Calculated properties

1. Rb2AcBiS4 (space group P2/m): PBEsol volume 30 Å³/atom
2. BaCaAg2AsP (space group C2/m): GAM (remark: doubtful: the gap is so narrow that the bands may be inverted) hole mass (harmonic mean over directions) 0.077 m_e
3. K2LiAlH6 (space group Fm-3m), biaxially strained by -0.8% in the (001) plane: r²SCAN static dielectric constant 9
4. β-Ga2O3: PBEsol mean distance from Ga to its 4 nearest neighbours 1.906 Å
5. orthorhombic Cu2ZnSiSe4: r²SCAN volume 21 Å³/atom
6. GaAl2PAs2 (space group Immm): r²SCAN (remark: without LO-TO splitting) highest zone-center phonon 278 cm-1
7. Pb3ZnS4 (space group P4/mmm), in the Pb3SnS4 lattice: HISS theoretical band gap 1.1 eV
8. ScHfCuZn (space group P4mm): HSE06 density of states within about 0.2 eV of the Fermi level 0.533 states/eV per atom
9. Hf2W3Pt (space group R-3m): HSE06 lowest optical phonon at the zone centre (negative if imaginary) 86.76 cm⁻¹
10. MnP-type PtGe (space group Pnma): r²SCAN volume 16 Å³/atom [measured: volume 16.14 Å³/atom (diffraction)]
11. Nb3Ir (space group Pm-3n): rMS-RPBEl volume 17 Å³/atom [measured: volume 16.92 Å³/atom (diffraction)]
12. La6As2SbBiP2 (space group C2/m): TM density of states within about 0.4 eV of the Fermi level 0.160 states/eV per atom
13. SrAgF4 (space group I4/mcm): SOGGA (remark: doubtful: it includes the strain energy of another functional's geometry) formation energy -2.5 eV/atom
14. CrB-type ScSi (space group Cmcm): PET-OMat-S (machine-learned potential) lowest optical phonon at the zone centre (negative if imaginary) 184.0 cm⁻¹
15. Li2YScSe2S2 (space group P2/m): PBE0-1/3 (remark: doubtful: it includes the strain energy of another functional's geometry) energy of mixing from Li2YScSe4 and Li2YScS4 in the P2/m structure 3.874 meV/atom
16. MgBe2Zn2Se5 (space group R3m): PET-OMAD-S (machine-learned potential) lowest optical phonon at the zone centre (negative if imaginary) 33.63 cm⁻¹, mean lattice thermal conductivity at 300 K 11.23 W/(m K), lattice thermal conductivity across the c axis at 300 K 13.81 W/(m K), lattice thermal conductivity along the c axis at 300 K 6.064 W/(m K), mean lattice thermal conductivity at 300 K with a single isotope of each element 12.10 W/(m K)